{"formula": "In3PAsSb", "sg": "Imm2", "xc": "GGA-PBE", "longest distance from As to its first shell of neighbours [Å]": 2.684}
{"formula": "Cd₈PdV₃", "sg": "P4/mmm", "xc": "GGA-PBE", "remark": "not the ground state", "net moment [μB/atom]": 0.72}
{"formula": "HfNb₂O₈Zr", "sg": "P2", "xc": "MACE-MPA-0 (machine-learned potential)", "shear modulus (Hill average) [GPa]": 60.91, "Young's modulus (Hill average) [GPa]": 165.1, "Poisson's ratio (Hill average)": 0.355, "longitudinal speed of sound in a polycrystal [km/s]": 6.486, "transverse speed of sound in a polycrystal [km/s]": 3.072, "elastic Debye temperature [K]": 443.3}
{"formula": "Pb₂SSe", "case": "atomically thin sheet", "xc": "LDA (VWN)", "remark": "doubtful: the k-points may have missed a band edge, or a crossing of bands", "theoretical smallest direct gap [eV]": 0.908}
{"formula": "WZ aluminium arsenide", "case": "-1.5% isotropic strain within the (0001) plane", "xc": "DFT-LDA", "lowest optical phonon at the zone centre (negative if imaginary) [cm⁻¹]": 65.77, "mean electronic relative permittivity": 9.407, "observed": "unstrained AlAs (sphalerite, F-43m): electronic permittivity 8.16 (extrapolated to high frequency)"}
{"formula": "AlBN2", "sg": "Amm2", "case": "at 3 GPa", "xc": "rev-vdW-DF2", "remark": "doubtful", "mean electron mass [m_e]": 0.67}
{"formula": "Ag₃AuSn₄", "sg": "P2/m", "xc": "GGA-PBEsol", "volume [Å³/atom]": 22.3}
{"formula": "AlGaSb₂", "sg": "R3m", "case": "+1.5% isotropic strain within the (0001) plane", "xc": "PET-MAD-S 1.6 (machine-learned potential)", "lowest optical phonon at the zone centre (negative if imaginary) [cm⁻¹]": 45.98}
{"formula": "Cl₂GeSb₂Si", "sg": "Pmm2", "case": "in the unit cell of GeSiAs₂Cl₂", "xc": "DFT-LDA", "theoretical band gap [eV]": 0.00}
{"formula": "HfW", "sg": "Pm3̄m", "case": "+1.6% isotropic strain within the (110) plane", "xc": "PET-OMAD-S (machine-learned potential)", "remark": "without LO-TO splitting", "top optical phonon [cm-1]": 168}
{"formula": "HfO₆Pb₂Zr", "sg": "R3m", "xc": "GGA-PBEsol", "remark": "doubtful: it includes the strain energy of another functional's geometry", "energy of formation [eV/atom]": -2.56}
{"formula": "Co10Pt5Ni", "sg": "Pm", "xc": "PET-OMat-S (machine-learned potential)", "volume [Å³/atom]": 12.5}
{"formula": "Fe₂Si₂Zr", "sg": "I4/mmm", "xc": "GGA-PBE", "volume [Å³/atom]": 13.8}
{"formula": "MoS₂Se₂W", "sg": "Cm", "case": "+1.6% strain along [010], no Poisson relaxation", "xc": "GGA-PBE", "theoretical smallest direct gap [eV]": 1.346, "observed": "MoS2Se2W (alloy, P63/mmc): optical gap 1.74 eV (nanostructure, UV-Vis absorbance)"}
{"formula": "Ge₆Si₅Sn", "sg": "C2", "case": "uniaxial strain ε = +2% along [010]", "xc": "SevenNet-l3i5 (machine-learned potential)", "volume [Å³/atom]": 23.1}
{"formula": "Hf2Se3S", "case": "sheet, +1.6% uniaxial strain along a shortest lattice vector", "xc": "revTPSS", "hole mass (harmonic mean over directions) [m_e]": 0.199}
{"formula": "CoGePtSi", "sg": "P4mm", "xc": "rev-vdW-DF2", "volume [Å³/atom]": 13.8}
{"formula": "dicobalt silicide", "sg": "P6₃/mmc", "case": "under an applied pressure of 3 GPa", "xc": "GGA-PBE", "density of states within about 0.2 eV of the Fermi level [states/eV per atom]": 0.911}
{"formula": "GeNi₈Si₇", "sg": "Pm", "case": "uniaxial strain ε = +3% along [100]", "xc": "GGA-PBEsol", "volume [Å³/atom]": 12.0}
{"formula": "Al₃As₂GaPSb", "sg": "Amm2", "xc": "RPBE", "theoretical band gap [eV]": 0.76}
{"formula": "rock-salt potassium bromide", "xc": "GGA-PBEsol", "mean electronic relative permittivity": 2.615, "long-wavelength refractive index (mean over directions)": 1.617, "birefringence (extraordinary less ordinary index)": 0.000, "observed": "electronic permittivity 2.3, refractive index 1.53"}
{"formula": "CuS", "sg": "Fm-3m", "xc": "GGA-PBE", "remark": "doubtful: it includes the strain energy of another functional's geometry", "energy relative to the P42/mmc structure [meV/atom]": 69.15}
{"formula": "K₆MnTe₄", "sg": "P6₃mc", "case": "AFM, alternating (0001) planes", "xc": "HSEsol", "net moment [μB/atom]": 0.00}
{"formula": "CoFe₂Mn", "sg": "Pmmm", "xc": "MACE-MPA-0 (machine-learned potential)", "remark": "without LO-TO splitting", "top optical phonon [cm-1]": 279}